Computed values

formula	symmetry	functional	remark	result	lab value
RbKHfTaON3	#61	HSE06	-	computed direct band gap 3.30 eV	-
trisilicon tetranitride	#12	HSE06	-	computed direct band gap 5.15 eV	Si3N4 (cubic spinel, Fd-3m): band gap = 4.8 eV (powder, soft X-ray absorption and emission spectroscopy)
CsErO2	#61	HSE06	4f levels left out	computed direct band gap 4.79 eV; computed band gap with SOC 4.78 eV	-
YBiO3	R3c	HSE06	-	computed direct band gap 4.70 eV; computed band gap with SOC 4.14 eV; mass density 7.03 g/cm^3; energy relative to competing phases 64 meV/atom	YBiO3 (defective fluorite-type cubic, Fm-3m): smallest direct gap = 3.6 eV (film, spectroscopic ellipsometry and optical transmission)
ordered Cd0.4Zn0.6In0.4Ga0.6AsS	#25	r2SCAN	-	computed direct band gap 0.69 eV	-
Zn2Pt3O8	#212	HSE06	-	computed direct band gap 2.48 eV; computed band gap with SOC 2.55 eV	-
Pb2ZrTiO6	P4mm	HSE06	-	computed direct band gap 3.94 eV	-
MgAl4Te7	#1	HSEsol	-	computed direct band gap 2.38 eV; computed band gap with SOC 2.14 eV; mass density 4.52 g/cm^3; energy relative to competing phases 6 meV/atom	-